Calculated properties

InNb6Sn [Pm-3, No. 200] was studied in HSE06, where its computed bandgap equals 0.00 eV.
Ba3Hf2O9Zr [P4/mmm, No. 123] (at 3 GPa) was studied in HSE06, where its computed bandgap equals 4.89 eV.
AsCsKNa [P-3m1, No. 164] was studied in LDA, where its effective mass of electrons equals 0.14 mₑ.
Measurements on unstrained C16H10HgN4S4 (C2) find a volume of 12.51 Å³/atom (105 K, diffraction). Within PET-OMAD-S+D3(BJ) (machine-learned potential), C16H10HgN4S4 [C2, No. 5] ((001) biaxial strain, ε = -0.8%) is found to have an average volume per atom of 11.4 Å3/atom.
BaO6ScSrTi [F-43m, No. 216] was studied in r²SCAN, where its electronic density of states near the Fermi level (within about 0.2 eV) equals 0.600 states/eV per atom, its isotropic shear modulus μ (Hill approximation) equals 88.22 GPa, its isotropic Young's modulus in the Voigt–Reuss–Hill (VRH) scheme equals 222.5 GPa, its stiffness matrix element C11 equals 290.9 GPa, its stiffness matrix element C12 equals 87.29 GPa and its stiffness matrix element C44 equals 80.18 GPa.
Sc8C2N2Se3S [C2/m] was studied in BEEF-vdW, where its formation energy from the elements equals -1.49 eV atom⁻¹.
VMnFeAl [F-43m] was studied in MACE-MPA-0 (machine-learned potential), where its lowest zone-center optical phonon frequency (negative if imaginary) equals 211.0 1/cm.
HgS2Te3Zn4 [R3m, No. 160] (ε_biax = +1% in the (0001) plane, all other strains zero) was studied in Stillinger-Weber (force field), where its ΔE vs. the undeformed cell equals 3.057 meV atom⁻¹ and its half-trace of the in-plane stress tensor (compression negative) equals 1.821 GPa.
Within TASK, O6Sb2Te [Aea2, No. 41] is found to have a median optical transition energy of 7.923 eV.
Experiment gives Xe (P63/mmc) a bulk modulus of 4.3 GPa (hcp, high-pressure phase). Within rev-vdW-DF2, xenon [P63/mmc, No. 194] is found to have an incompressibility of 3 GPa.
ordered Mo0.25W0.75Te2 [Cm, No. 8] was studied in MACE-MPA-0 (machine-learned potential) (remark: doubtful: it includes the strain energy of another functional's geometry), where its formation energy from the elements equals -0.17 eV atom⁻¹.
Within MS-B86bl, Fe5Nb4Sc [P4/mmm, No. 123] is found to have a total magnetic moment per atom of 0.32 μB per atom.
Within SevenNet-l3i5 (machine-learned potential), Ge6Ir6U [P6/mmm, No. 191] (remark: not the ground state) is found to have a lowest zone-center optical phonon frequency (negative if imaginary) of -58.40 1/cm.
ordered MgSe0.125Te0.875 [Pmm2, No. 25] (uniaxially strained by +1.5% along [010]) was studied in PBEsol, where its computed lowest direct bandgap equals 2.096 eV.
GaMnNi6 [P4/mmm, No. 123] (uniaxially strained by -2.4% along [001]) was studied in WC, where its electronic density of states near the Fermi level (within about 0.2 eV) equals 0.907 states/eV per atom, its spin polarisation near the Fermi level equals -18.58 % and its highest spin moment of any atom equals 2.957 μB.
Within PBEsol, Co2Pt2NiAl [C2/m] (-1.5% uniaxial strain along [001]) is found to have an average volume per atom of 12.4 Å3/atom.
Cu2Fe [P21/m, No. 11] (+3% [100]/[010] shear strain) was studied in PBEsol (remark: not the ground state), where its electronic density of states near the Fermi level (within about 0.4 eV) equals 1.076 states/eV per atom, its highest spin moment of any atom equals 2.453 μB, its ΔE vs. the undeformed cell equals 2.895 meV atom⁻¹ and its τ equals 2.756 GPa.
Br2CrI [C2, No. 5] (AFM stacking of FM (001) layers) was studied in HSE06, where its highest spin moment of any atom equals 3.094 μB.
SiTi3 [Pm-3n, No. 223] was studied in PET-OMat-S (machine-learned potential), where its polycrystalline P-wave velocity equals 6.408 km s⁻¹, its polycrystalline shear wave velocity equals 3.355 km s⁻¹ and its Debye temperature from elastic constants equals 447.8 K.
Within HSE06, CsNa2TaSe3O [Cm] (at 1 GPa) is found to have an effective mass of electrons of 1.50 mₑ.
Within sX-LDA, Ag2Cr3S8Ta [R-3m, No. 166] (uud spin arrangement) is found to have a highest spin moment of any atom of 3.401 μB.
Ge2Pd3RuSi2 [P4mm, No. 99] ((001) biaxial strain, ε = -0.75%) was studied in PBEsol, where its electronic density of states near the Fermi level (within about 0.2 eV) equals 0.265 states/eV per atom, its spin polarisation near the Fermi level equals 21.00 %, its highest spin moment of any atom equals 0.437 μB, its ΔE vs. the undeformed cell equals 1.423 meV atom⁻¹ and its half-trace of the in-plane stress tensor (compression negative) equals -1.979 GPa.
Within HSE06@PBE, MgSSeZn [R3m, No. 160] (ε_biax = +2% in the (10-10) plane, all other strains zero) is found to have a computed lowest direct bandgap of 2.729 eV.
Within PET-OMat-S (machine-learned potential), Co7Fe [Cmmm, No. 65] is found to have a formation energy from the elements of 0.01 eV atom⁻¹.
CuAlOSe [P4/nmm] (at 1 GPa) was studied in r²SCAN+rVV10, where its relative volume change equals -0.885 %.
Within MS1, C6CoCu3N6 [P-31m, No. 162] (lattice fixed to that of CoAg3C6N6) is found to have an effective mass of electrons of 2.57 mₑ.
Cd2SeSn2Te3 [I4/mmm, No. 139] was studied in PBEsol, where its formation energy from the elements equals -0.31 eV atom⁻¹.
Within AM05, La2MnO4 [I4/mmm, No. 139] is found to have an electronic density of states near the Fermi level (within about 0.4 eV) of 0.288 states/eV per atom, a spin polarisation near the Fermi level of -55.32 % and a highest spin moment of any atom of 2.780 μB.
Within LDA, LaO6Ru2Sc [R3, No. 146] is found to have a total magnetic moment per atom of 0.14 μB per atom.
Sb2AgTe4 [P3m1] was studied in LDA, where its computed bandgap equals 0.00 eV.
Within PBEsol, ordered Ta0.5Nb0.5C [P-6m2, No. 187] (at 10 GPa) is found to have an average volume per atom of 10.7 Å3/atom.
Within HSE06, Br5Cs2STa [I4mm, No. 107] (remark: doubtful) is found to have an effective mass of electrons of 1.49 mₑ.